Computed values

Q: What does PBE give for Pt$_{7}$Cd (Fm$\bar{3}$m, cubic) (using the GaPt$_{7}$ cell parameters)?
A: The computed E$_{gap}$ is 0.00 eV.

Q: What does HSEsol give for RuHfSr$_{2}$O$_{6}$ (I4/m, tetragonal)?
A: The computed E$_{gap}$ is 0.00 eV.

Task: estimate the HSE06 result for cubic PtRb$_{2}$I$_{6}$ (under biaxial strain of +3% in the (001) plane).
Answer: computed E$_{gap}$ 1.16 eV
Experimentally, unstrained PtRb2I6 (Fm-3m) has an optical gap of 1.33 eV (powder).

Q: What does GW (G0W0 from PBE) give for wurtzite InP (P6$_{3}$mc, hexagonal)?
A: The computed E$_{gap}$ is 0.95 eV.
When InP (P63mc) is measured, the band gap is 1.42 eV (nanostructure, 300 K, photoluminescence).

Q: What does PBE give for GeSiO$_{4}$ (Cmmm, orthorhombic) (using the SnSiO$_{4}$ cell parameters)?
A: The computed E$_{gap}$ is 0.89 eV.

Q: What does revPBE give for NbRuCa$_{2}$O$_{6}$ (I4/m, tetragonal) (using the Sr$_{2}$RuNbO$_{6}$ cell parameters)?
A: The computed E$_{gap}$ is 0.00 eV.

Q: What does PBEsol give for Li2NbBiO6 (R3) (R3 order with 46% unlike pairs)?
A: The computed E$_{gap}$ is 1.55 eV.

Q: What does HSE06 give for Sc$_{3}$GaN$_{4}$ (P$\bar{4}$3m, cubic)?
A: The computed E$_{gap}$ is 3.23 eV.

Task: estimate the PBEsol result for Sn$_{3}$In (Fm$\bar{3}$m, cubic) (uniaxial [111] strain of -0.8%).
Answer: computed E$_{gap}$ 0.00 eV

Task: estimate the PBEsol result for SnTiPb$_{2}$O$_{6}$ (P4/mmm, tetragonal).
Answer: computed E$_{gap}$ 1.68 eV

Task: estimate the r²SCAN result for MoWN$_{2}$ (P3m1, trigonal) (-2.4% equibiaxial strain in (0001), other strain components zero).
Answer: computed E$_{gap}$ 0.00 eV

Task: estimate the PBE0@PBE result for TaYO$_{4}$ (P$\bar{4}$m2, tetragonal).
Answer: computed E$_{gap}$ 5.07 eV
As measured, TaYO4 (phase not stated) has an optical gap of 5.1 eV (absorbance spectrum).

Q: What does PBEsol give for GeSi$_{2}$C$_{2}$Sn (Cm, monoclinic) (uniaxial [001] strain of -1%)?
A: The computed E$_{gap}$ is 0.00 eV.

Q: What does PBEsol give for B6N5P (R32) (at 1 GPa)?
A: The computed E$_{gap}$ is 1.68 eV.

Q: What does GLLB-SC give for Ga$_{4}$SeS$_{3}$ (P3m1, trigonal) (under biaxial strain of +0.75% in the (0001) plane)?
A: The computed E$_{gap}$ is 2.09 eV.

Q: What does LDA give for AlInCu$_{2}$O$_{4}$ (P$\bar{3}$m1, trigonal) (under biaxial strain of -0.8% in the (0001) plane)?
A: The computed E$_{gap}$ is 0.69 eV.